Calculated properties

With HSE06, corrected for spin-orbit coupling, we obtain for PdTe2 [No. 164] a formation energy per atom of -0.4 eV per atom. In the lab, it shows a formation enthalpy of -75.75 kJ/mol, or -0.2617 eV/atom (298.15 K, solution calorimetry). Calculations on Li2Se4SnZn [No. 7] with r²SCAN yield a formation energy per atom of -1.0 eV per atom. Calculations on hexagonal CrH [P63/mmc] with r²SCAN+rVV10 yield an elastic tensor component C33 of 207 GPa, an elastic tensor component C44 of 115 GPa and an elastic tensor component C66 of 105 GPa. Calculations on TlCl [Pm-3m] with vdW-DF3-opt2 yield an effective isotropic shear modulus μ of 12.0 GPa, an aggregate Young's modulus of 31.6 GPa, an isotropic Poisson's ratio of 0.317, an elastic tensor component C11 of 47.2 GPa, an elastic tensor component C12 of 19.6 GPa and an elastic tensor component C13 of 19.6 GPa. Experiment gives it a shear modulus of 9 GPa, a Young's modulus of 25 GPa, a Poisson's ratio of 0.324 (CsCl type, 298 K, Hill average from single-crystal constants, ultrasonic pulse), a C11 of 40.1 GPa (single crystal) and a C12 of 15.5 GPa (cubic, single crystal, 298 K). With r²SCAN0, we obtain for CeO4V [No. 141] a bulk modulus of 125 GPa. Measurements on it find a bulk modulus of 125 GPa (zircon, powder, 300 K, high-pressure synchrotron XRD). Calculations on orthorhombic LuFeO3 [Pnma] with r²SCAN yield a theoretical minimum vertical gap between the valence and conduction bands of 1.68 eV. In experiments on LuFeO3 (Pnma), the optical gap is 2.06 eV (taking the gap as direct, at an unstated temperature, from a Tauc plot of absorbance, on a powder). Calculations on orthorhombic CaO3Zr [No. 62] with r²SCAN yield an atomisation energy per atom of 6.85 eV per atom. Calculations on α-quartz GeO2 [No. 152] with GGA-PBEsol yield a formation energy per atom of -1.7 eV per atom. When it is measured, the formation enthalpy is -554.6 kJ/mol, or -1.916 eV/atom (powder, 298 K, fluorine combustion calorimetry). Calculations on Cr3Ir [Pm-3n] with r²SCAN+D3 yield a longitudinal elastic wave velocity of 5.49 km s⁻¹, a transverse acoustic velocity of 3.18 km s⁻¹ and a θ_D of 446 K. In experiments on it, the Debye temperature is 449 K (calorimetric, specific heat). With PBEsol-1/2, we obtain for rutile MnF2 [P42/mnm] (on the r2SCAN+U structure) a theoretical band-gap energy of 3.5 eV. Experiment gives MnF2 (P42/mnm) a band gap of 9.0 eV (rutile). With GGA-PBEsol, we obtain for cubic Nb3Sn a formation energy per atom of -0.2 eV per atom. Experimentally, NbSn0.3333 (alloy, Pm-3n) has a formation enthalpy of -21.59 kJ/mol (298 K, Knudsen effusion mass spectrometry at high temperature). Calculations on orthorhombic MoO3 (on the r2SCAN+rVV10 structure) with QSGW yield a theoretical band-gap energy of 4.6 eV. When MoO3 (Pnma) is measured, the band gap is 2.9 eV. Calculations on Mn2O4Zn [No. 141] with GGA-PBE yield an atomic volume of 11 Å3/atom. Experimentally, it has a volume of 10.80 Å³/atom (diffraction). With BEEF-vdW, we obtain for α-BiFeO3 a bulk modulus of 88 GPa. Experimentally, it has a bulk modulus of 100 GPa (powder, synchrotron XRD in a diamond anvil cell at room temperature). Calculations on stibiocolumbite (NbO4Sb) with GGA-PBEsol (remark: of the electrons alone, at long wavelengths) yield an index of refraction (n) of 2.52 and a double refraction of 0.0662. In the lab, NbO4Sb (Pna21) shows a refractive index of 2.4588 (stibiocolumbite, at 589 nm, greatest principal value, natural mineral, may contain Ta). Calculations on Al20LaTi2 [No. 227] with r²SCAN yield an atomic volume of 17 Å3/atom. As measured, it has a volume of 17.52 Å³/atom (298 K, diffraction).